DFT results

r²SCAN predicts that Al4SiO8 (space group F-43m, No. 216) has a cell volume per atom of 9.2 Å^3/atom. r2SCAN+rVV10 predicts that W2Ga5 (space group P4/mbm, No. 127) has a cell volume per atom of 15.8 Å^3/atom. r2SCANh gives Mg2Ga2(CN2)5 (space group P-1) a cell volume per atom of 13.3 Å^3/atom. GGA-PBEsol predicts that wurtzite FeN (space group P63mc) has a cell volume per atom of 9.2 Å^3/atom. Experimentally, FeN (F-43m) has a volume of 9.99 Å³/atom (diffraction). r2SCAN+U predicts that LiZnInWO6 (space group R3, No. 146) (NSP calculation) has a cell volume per atom of 10.9 Å^3/atom. r2SCAN+U predicts that Ti5V2O13 (space group P-1, No. 2) has a cell volume per atom of 10.5 Å^3/atom. r2SCANh gives Hg6Cd2ZrTi7O24 (space group R3, No. 146) a cell volume per atom of 11.6 Å^3/atom. r2SCAN+rVV10 predicts that GeAs2Te4 (space group Cm, No. 8) has a cell volume per atom of 27.6 Å^3/atom. r2SCAN+rVV10 gives KGaTe2 (space group Cc, No. 9) a cell volume per atom of 35.0 Å^3/atom. r²SCAN predicts that Sc3Ti4Ge2N10 (space group P-3m1, No. 164) has a cell volume per atom of 10.8 Å^3/atom. r²SCAN predicts that CaWON2 (space group Pna21, No. 33) has a cell volume per atom of 12.2 Å^3/atom. r2SCAN+rVV10 predicts that Pb2HgSe3 (space group R3m, No. 160) has a cell volume per atom of 29.5 Å^3/atom.